## Fe₅Li₅Ni₂O₁₂ (C2)
PBE+U results
a: 5.164 Å
unit-cell parameter b: 8.872 Å
c: 9.813 Å
∠(a, c) of the conventional cell: 99.80 deg

## Hf₃Se₂Te₄ (P3m1)
LDA results
density of states within about 0.2 eV of the Fermi energy: 0.262 states/eV per atom

## B₂NP (R3m)
PBE results
lowest q = 0 optical phonon frequency ν_opt (minus sign if imaginary): 296.9 cm⁻¹

## CuZnO2 (P21/m)
rVV10 results
formation enthalpy: -1.02 eV atom⁻¹

## As₃Ga₄P (Pm)
PBEsol results
computed smallest direct gap: 0.688 eV
measured: As3Ga4P (alloy, F-43m): band gap 1.72 eV (film, photoluminescence)

## Hf₅Te₄ (I4/m), on the lattice of Ti5Te4
r2SCAN results
density of states within about 0.2 eV of the Fermi energy: 0.447 states/eV per atom

## GaInP₂ (P4̄m2), on the lattice of InGaAs2
PET-OMAD-S (machine-learned potential) results
lowest q = 0 optical phonon frequency ν_opt (minus sign if imaginary): 81.17 cm⁻¹

## O₆SnSr₂Ti (P4/mmm), at 8 GPa
LDA results
volume: 11.8 Å^3/atom

## SZn (P6₂22)
PBEsol results
volume: 17.4 Å^3/atom
measured: SZn (8-layer polytype, P63mc): volume 19.71 Å³/atom (diffraction)

## Ge₃N₈Si₃ (C2), +1% uniaxial strain along [100], other dimensions held
HSE06@PBE results
computed smallest direct gap: 4.253 eV

## InAlPAs (P3m1), +1.5% uniaxial strain along [11-20]
GFN1-xTB (tight binding) results
remark: without LO-TO splitting
highest Γ-point phonon frequency: 397 cm⁻¹

## Si (R-3m), at 10 GPa
PBE results
density of states within about 0.4 eV of the Fermi energy: 0.414 states/eV per atom
H − H(Pm3̄m): 9.84 meV atom⁻¹

## In₂O (Pn3̄m)
PBE+D3(BJ) results
density of states within about 0.2 eV of the Fermi energy: 0.552 states/eV per atom
single-crystal elastic constant C11: 62.69 GPa
single-crystal elastic constant C12: 42.04 GPa
single-crystal elastic constant C44: -20.17 GPa

## LiN₃Si₂ (Cmc2₁), +3.38% shear strain between [100] and [001]
LDA results
remark: without LO-TO splitting
highest Γ-point phonon frequency: 1070 cm⁻¹

## AlIn₂N₃ (I4̄m2)
PBE results
single-crystal elastic constant C13: 117.5 GPa
single-crystal elastic constant C33: 192.8 GPa
single-crystal elastic constant C44: 93.69 GPa

## GaAl (Cm), +2.25% shear strain between [001] and [010]
PBEsol results
density of states within about 0.2 eV of the Fermi energy: 0.388 states/eV per atom
E_strain: 0.764 meV atom⁻¹
tangential stress: 0.608 GPa

## LiMg7 (P-6m2), +1% biaxial strain in the (0001) plane, other dimensions held
MEAM (force field) results
remark: without LO-TO splitting
highest Γ-point phonon frequency: 240 cm⁻¹

## CoPtRu₂Si₈ (P4mm)
MACE-MPA-0 (machine-learned potential) results
bulk modulus K: 166 GPa

## CuScO2 (P4/mmm)
PBE results
formation enthalpy: -1.76 eV atom⁻¹

## Al₂Cd₂Li (P4/nmm), on the lattice of LiZn2Al2
PBE results
remark: doubtful
density of states within about 0.2 eV of the Fermi energy: 0.292 states/eV per atom

## Ge₆Si₅Sn (Pm)
PW91 results
remark: doubtful: it includes the strain energy of another functional's geometry
formation enthalpy: 0.07 eV atom⁻¹

## AsGa₂Sb (P3m1), +3% biaxial strain in the (0001) plane, other dimensions held
PBE results
mean nearest-neighbor separation: 2.590 Å
shortest center-to-vertex distance in the Ga coordination polyhedron: 2.525 Å
longest Ga–X distance (X = first-shell neighbor): 2.724 Å

## Si4GeSn3 (Cm), +1.2% biaxial strain in the (001) plane
PBE results
volume: 26.6 Å^3/atom

## C₃MoTa₂ (I4/mmm), -3% uniaxial strain along [100]
PBE results
computed VBM–CBM gap: 0.00 eV